Calculated properties

1. MgSnO3 [I4/mcm, #140]: MACE-MPA-0 (machine-learned potential) volume 12.2 Å³/atom
2. PdAuAgBi [R-3m, #166]: MACE-MPA-0 (machine-learned potential) energy of formation -0.07 eV/atom
3. L10 CoPt: LAK density of states within about 0.2 eV of the Fermi level 0.727 states/eV per atom, mean Fermi velocity 4.632 10⁵ m/s, spin polarisation near the Fermi level -64.02 %, largest spin moment on one atom 2.253 μB; vs observed: ordered moment = 1.7 μB (for Co, on a powder)
4. ordered Sn0.25Si0.25Ge0.5 [Pm, #6], Pm-ordered, unlike-pair fraction 56%: PET-MAD-S 1.6 (machine-learned potential) volume 24.8 Å³/atom
5. ordered Ga0.5Al0.5N [F-43m, #216]: MACE-MPA-0 (machine-learned potential) volume 11.2 Å³/atom
6. ordered AlSe0.5S0.5 [P3m1, #156], +4.5% equibiaxial strain in (0001): PET-OMAD-S+D3(BJ) (machine-learned potential) energy relative to the unstrained cell 29.53 meV/atom, mean in-plane stress, positive in tension 4.495 GPa
7. MgCr4O7 [C2/c, #15]: r2SCAN largest spin moment on one atom 2.960 μB
8. ZrSiO4 [Cmmm, #65]: r2SCAN volume 10.3 Å³/atom; vs observed: ZrSiO4 (I41/amd): volume = 10.94 Å³/atom (diffraction)